DFT results

In<sub>3</sub>Zr<sub>5</sub> (110) surface [Fmmm], 10.2 Å thin film; r2SCAN+rVV10; work function: 4.2 eV
TaAl [P63/mmc], neutral Ta interstitial, 36-atom cell; r2SCAN meta-GGA; largest shift of a host atom: 1.825 Å
Cd2SSe [I41/amd], (110) surface, 3.9 Å film; HISS; theoretical smallest direct gap: 2.180 eV
ilmenite-type SnCaO<sub>3</sub>, Mo on the Ca site, 1 of 8 replaced; DSH (remark: doubtful: the moment doesn't fit the electron count, so bands are partly filled on this k-mesh); theoretical widest gap near the Fermi level: 2.966 eV; theoretical gap between filled and empty levels: 0.000 eV; net spin moment of the cell: 3 μB; largest spin moment on one atom: 2.106 μB [observed: undoped SnCaO3 (R-3): band gap 4.4 eV (powder, optical absorption)]
β-FeBiO<sub>3</sub> [Pnma]; HSE06 hybrid DFT (remark: not the ground state); net magnetic moment: 1.0 μB per atom [observed: FeBiO3 (perovskite): saturation moment per atom 0.01 μB (in a saturating field, 5 K, weak ferromagnetism of canted antiferromagnet, epitaxial film, SQUID magnetometry)]
β-cristobalite-type GeO<sub>2</sub> [I-42d]; r2SCAN meta-GGA (remark: doubtful: two programs disagree under PBEsol); volume: 16 Å³ per atom [observed: GeO2 (P42/mnm): volume 9.26 Å³/atom (diffraction)]
Au<sub>8</sub>Ir (110) surface [I4/mmm], 6.1 Å thin film; DFT-LDA; density of states within about 0.2 eV of the Fermi level: 0.666 states/eV per atom
CuPt<sub>2</sub>Co [I4/mmm]; r2SCAN meta-GGA; net magnetic moment: 0.7 μB per atom
Al<sub>3</sub>NiPtRu (110) surface [P4mm], 4.3 Å thin film; HSE06 hybrid DFT (remark: doubtful: it includes the strain energy of another functional's geometry); surface energy: 2.0 J/m²
InLa<sub>2</sub>MgN [P4/mmm]; r2SCAN meta-GGA; density of states within about 0.4 eV of the Fermi level: 0.353 states/eV per atom
Ag<sub>6</sub>GeSO<sub>8</sub> [I4<sub>1</sub>/amd], Cd on the Ag site (4-fold site), 1 of 12 replaced; r2SCAN meta-GGA; substitution energy: -1.1 eV
WNbTiN<sub>3</sub> [P-6], neutral missing Ti atom, 36-atom supercell, elemental reference states; PET-MAD-S 1.6 (machine-learned potential); formation energy: 3.7 eV
CuIrMg<sub>4</sub> [P4/mmm], neutral Mg on the Cu site, supercell of 24 atoms; r2SCAN meta-GGA; density of states within about 0.4 eV of the Fermi level: 0.263 states/eV per atom
In<sub>3</sub>NPSb [Cm], neutral missing In atom (site 5 of 6), 36-atom supercell, elemental reference states; SevenNet-0 (machine-learned potential); formation energy: 1.8 eV
In3GaAl2AsSb5 [P1]; DFT (PBEsol); energy of mixing from Ga4Al2AsSb5 and In4Al2AsSb5 in the C2 structure: 1.149 meV/atom
SnHgAs<sub>2</sub> [I-42d], Ge on the Sn site, 1 of 8 replaced; r2SCAN meta-GGA; theoretical gap between filled and empty levels: 0.018 eV